formula  space group  system  method  remark  result  measured
SrY2O4  Fd-3m  on the lattice of SrIn2O4  DFT-r2SCAN  -  computed E_gap 4.71 eV  unstrained SrY2O4 (Pnma): band gap 6.1 eV (vacuum-ultraviolet reflectance)
wurtzite MgTe  P63mc  at 1 GPa  sX-LDA  -  computed Eg (direct) 3.183 eV  MgTe (β, wurtzite, P63mc) at ambient pressure: band gap 3.49 eV (direct)
tetragonal Rh6ZrSc  P4/mmm  -  r²SCAN+SOC  -  N(E) within ~0.2 eV of EF 0.860 states/eV per atom  -
monoclinic LiO  C2/m  -3.6% uniaxial strain along [010]  PET-OMat-S+D3(BJ) (machine-learned potential)  -  strain energy 3.549 meV per atom; uniaxial stress σ (positive in tension) -3.341 GPa  -
Ba2Mg2As2O  P63/mmc  -  PET-OMat-S (machine-learned potential)  without LO-TO splitting  top zone-centre optical mode 536 1/cm  -
tetragonal IrZn3  I4/mmm  on the lattice of Zn3Al  DFT-r2SCAN  -  computed E_gap 0.00 eV  -
rhombohedral Al4C3  R-3m  +1.5% biaxial strain in the (11-20) plane  DFT-HSE06  -  computed E_gap 2.03 eV  unstrained Al4C3 (R-3m): band gap 2.3 eV (single crystal, optical absorption)
hexagonal Cu4Ti3Si2  P-62m  -  optB88-vdW  -  N(E) within ~0.2 eV of EF 0.514 states/eV per atom  -
rhombohedral Zn3MgS2Se2  R3m  +0.5% uniaxial strain along [0001]  DFT-PBEsol  -  static k value 9.1  -
Co2Si  Fm-3m  +1% biaxial strain in the (001) plane  r²SCAN+rVV10  -  N(E) within ~0.2 eV of EF 1.252 states/eV per atom; ⟨vF⟩ 3.073 10⁵ m/s; spin polarization near EF -59.90 %; maximum atom-resolved spin moment 0.523 μ_B; strain energy 1.945 meV per atom; average of the two in-plane principal stresses (tension taken as positive) 2.584 GPa  -
Hf2V3Mn  R-3m  -  r²SCAN+rVV10  -  atomic volume 15.4 Å³ per atom  -
monoclinic KSeS7  Cm  -  rVV10  -  N(E) within ~0.2 eV of EF 0.328 states/eV per atom  -
TaNbP2  Pmm2  +0.75% biaxial strain in the (010) plane  optPBE-vdW  -  atomic volume 16.3 Å³ per atom  -
MgS  P42/mnm  at 4 GPa  DFT-r2SCAN  -  (V − V0)/V0 -6.656 %  -
tetragonal GaCaBa  P4/nmm  -  PET-OMAD-S (machine-learned potential)  -  elastic constant C44 15.19 GPa; VRH Poisson's ratio 0.221; longitudinal wave speed cL in a polycrystal 3.140 km/s; aggregate shear-wave velocity VS 1.879 km/s; Debye temperature ΘD from the average sound velocity 190.9 K  -
tetragonal Al2Cu2Zn2ZrHf  P-4m2  -  PET-OMAD-S (machine-learned potential)  -  lowest optical phonon frequency at Γ (imaginary shown as negative) 34.71 1/cm  -